DFT results

When IrN2 (P21/c) is calculated with Boltzmann equation in the hybrid HSE06, the off-diagonal fraction κ_OD/κ_L at room temperature from phonon Boltzmann transport at the HSE06 level is 0.05 %, the HSE06 anisotropy ratio (max/min) of the lattice thermal conductivity at room temperature is 1.22, the HSE06 lattice thermal conductivity along the least conductive direction at room temperature is 163.54 W/m·K, the mean relative phonon linewidth at room temperature (HSE06) is 0.2 % and the orientationally averaged κ_ph at room temperature from the BTE with HSE06 force constants is 180.65 W/m·K. Experimentally, NdAlO3 (R-3c) has a thermal conductivity of 7.5 W/(m K) (295 K). When NdAlO3 (R-3c) is calculated with Boltzmann equation in the hybrid HSE06, the off-diagonal fraction κ_OD/κ_L at room temperature from phonon Boltzmann transport at the HSE06 level is 9.14 %, the highest-to-lowest directional ratio of lattice thermal conductivity κ_l at room temperature obtained by solving the BTE with HSE06 is 1.53, the HSE06 Boltzmann-transport lattice thermal conductivity κ_l along the poorest-conducting direction at room temperature is 5.64 W/m·K, the mode-averaged relative phonon linewidth ⟨Γ/ω⟩ (HSE06 + BTE, 300 K) is 2.54 % and the average lattice thermal conductivity at room temperature (HSE06) is 6.63 W/m·K.